DFT results

Compound & Symmetry & Case & experiment & Theory & Remark & Calculated band-gap energy [eV] \\
\hline
KF & Fm-3m & -2% uniaxial strain along [001] & unstrained KF (Fm-3m): band gap 10.9 eV & revPBE+D3(BJ) & - & 6.44 \\
AlGaCu2O4 & P2/m & - & CuAl0.5Ga0.5O2 (alloy, R-3m): band gap 2.84 eV (optical absorption) & HSE06 hybrid DFT & - & 2.79 \\
W3SeO12 & Pmmm & - & - & DFT (PBEsol) & doubtful: so small a gap may close between the k-points & 0.06 \\
SbNbP2I2 & P-6m2 & - & - & PBE+D3(BJ) & - & 0.00 \\
RuSb4 & P2_1/c & - & - & HSE06 hybrid DFT & - & 0.00 \\
Si11C & Pm & +1% biaxial strain in the (001) plane, other dimensions held & - & DFT (PBE) & - & 0.00 \\
Al2Ga6TeSe7 & P3m1 & -0.5% biaxial strain in the (10-10) plane & - & HSE06@PBE & - & 1.11 \\
Na2ScBiSb & P4/nmm & +1.6% biaxial strain in the (001) plane & - & DFT (PBEsol) & - & 0.00 \\
Sc2Se3 & Pnma & - & Sc2Se3 (Fddd): band gap 2.13 eV & revTPSS & - & 0.31 \\
Mg2SnCdO4 & Imm2 & - & - & mBJ & - & 1.98 \\
zinc blende GaN & - & - & band gap 3.27 eV (zincblende, direct) & HSE06+D3(BJ) & - & 2.80 \\
Sn2SiGe7C10 & C2 & - & - & r2SCAN meta-GGA & - & 1.68 \\
Rb2FCl & P4/mmm & - & - & DFT-LDA & - & 4.90 \\
Sn2S2SeTe & P3m1 & P3m1 order with 40% unlike pairs & - & r²SCAN+rVV10 & - & 0.00 \\
SnSiO4 & Cmmm & -1% biaxial strain in the (001) plane & - & HSE06@PBE & - & 4.22 \\
Ti2AlAuO6 & Pmm2 & at 10 GPa & - & DFT (PBEsol) & - & 0.91 \\
cubic perovskite MgKF3 & Pm-3m & -1% biaxial strain in the (110) plane & - & GW (G₀W₀@PBE) & - & 11.19 \\
ZrNbO4 & P4/mmm & - & - & TPSS & - & 0.00 \\
wurtzite AlP & P63mc & - & AlP (F-43m): band gap 2.49 eV & DFT (PBEsol) & - & 1.82 \\
Al3Nb3N8 & P-6 & - & - & DFT (PBE) & - & 0.47 \\
Sc2Ge2Te5 & P-3m1 & -1.2% uniaxial strain along [11-20] & - & HSEsol & - & 0.93 \\
ordered GeSe0.4Te0.6 & R-3m & at 0.5 GPa & - & HSE06 hybrid DFT & - & 0.43 \\
BAl2N3 & P3m1 & - & - & GW (G₀W₀@PBE) & - & 4.36 \\
SC16 AlAs & - & - & AlAs (zincblende, F-43m): band gap 2.13 eV (300 K) & r2SCAN meta-GGA & - & 0.79 \\
YAlSe3 & R-3c & - & - & PBE0@PBE & - & 2.23 \\
ordered In1.5Al0.5O3 & R3 & - & - & HSE06@PBE & - & 3.33 \\
MgCdSTe & P3m1 & +2% biaxial strain in the (0001) plane & - & HSE06 hybrid DFT & - & 1.56 \\
Na4Ag4Se2TeS & I4mm & +1.6% uniaxial strain along [100], other dimensions held & - & RPBE & - & 0.49 \\
ZrO2 & C2/m & - & ZrO2 (phase not stated): band gap 5.8 eV (indirect) & PBE0 & - & 6.78 \\
WV4CN4 & P3m1 & - & - & DFT (PBEsol) & - & 0.00 \\
Be4TeO7 & F-43m & -1% biaxial strain in the (111) plane & - & HSE06@PBE & - & 3.40 \\
CsCl-type RbCl & - & +2.4% biaxial strain in the (110) plane & unstrained RbCl (Fm-3m): band gap 8.3 eV & GW (G₀W₀@PBEsol) & - & 7.50 \\